HfZr₂Ba₃O₉ in P-3m1, no. 164 by revTPSS (remark: doubtful) → directional harmonic mean hole mass ⟨1/mh*⟩⁻¹ 1.221 m0
Fe3Co in Pm-3m, on the lattice of Fe3Pt by LDA → magnetization M 2.34 μ_B/atom [observed: unstrained Fe0.75Co0.25 (alloy, Im-3m): saturation moment per atom 2.45 μB (magnetization)]